Within PBE, cubic Mn3Ga (space group Fm-3m) (+1% biaxial strain in the (001) plane) (remark: not the ground state) is found to have a calculated electronic band gap of 0.00 eV. Measurements on unstrained Mn3Ga (tetragonal DO22, I4/mmm) find a band gap of 0 eV (a metal, no gap).
Within HSE06@PBE, Zn2Cd3Sn3O8 (space group C2) is found to have a calculated electronic band gap of 1.35 eV.
Within WC, WMo3S8 (space group P-6m2) (+2% (0001) biaxial strain) is found to have a calculated electronic band gap of 0.59 eV.
In2CS (space group P3m1) (+1% (0001) biaxial strain) was studied in PBE, where its calculated electronic band gap equals 0.00 eV.
perovskite potassium magnesium trifluoride (space group Pm-3m) was studied in GW (G0W0@PBE), where its calculated electronic band gap equals 11.31 eV.
Fe2CoNi (space group Pmmm) (-2% (001) biaxial strain) was studied in LDA, where its calculated electronic band gap equals 0.00 eV.
Pb3SnS4 (space group P4/mmm) (+0.8% (110) biaxial strain) was studied in optB88-vdW (remark: doubtful: the gap is so narrow that the bands may be crossed or inverted), where its calculated electronic band gap equals 0.10 eV.
Within PBEsol, Sb2GaAs3 (space group P3m1) (on the lattice of In2GaAs3) is found to have a calculated electronic band gap of 0.00 eV.
Pb2Si4C5Ge (space group P3m1) was studied in r2SCAN, where its calculated electronic band gap equals 0.00 eV.
A 2D slab of SnMoS2Se2 was studied in LDA (VWN), where its calculated electronic band gap equals 0.00 eV.
GeSi2O6 (space group C222) was studied in r²SCANh, where its calculated electronic band gap equals 5.92 eV.
Within PBE0, 1T-HfSe2 (space group P-3m1) (-1% biaxial strain in the (0001) plane) is found to have a calculated electronic band gap of 1.45 eV. In experiments on unstrained HfSe2 (P-3m1), the band gap is 1.1 eV.